Task: estimate the r2SCAN+D3(BJ) result for neutral tellurium on the selenium site (site 3 of 4) in trigonal Zr3SSe4Te in P3m1, trigonal (periodic cell with 36 atoms).
Answer: density of states within about 0.4 eV of the Fermi level 0.154 states/eV per atom

Experimentally, Sr4Fe4O11 (Cmmm) has an ordered moment of 3.55 μB (for Fe, the largest, as the other Fe site stays paramagnetic).
Q: What does SCAN+rVV10 give for Sr4Fe4O11 in Cmmm (remark: not the ground state)?
A: The density of states within about 0.4 eV of the Fermi level is 0.191 states/eV per atom, the spin polarisation near the Fermi level is -40.84 % and the largest spin moment on one atom is 3.839 μB.

Q: What does HSE06 give for a substitutional scandium impurity at the magnesium site (4-fold site) in orthorhombic Mg2SiO4 in Cmc2_1, orthorhombic (on 1 of 12 sublattice sites) (remark: doubtful: it includes the strain energy of another functional's geometry)?
A: The substitution energy is 0.67 eV.

Task: estimate the rMS-RPBEl result for a neutral missing cadmium atom in cubic YbCu4Cd in F-43m, cubic (periodic cell with 24 atoms) (remark: doubtful).
Answer: density of states within about 0.4 eV of the Fermi level 0.418 states/eV per atom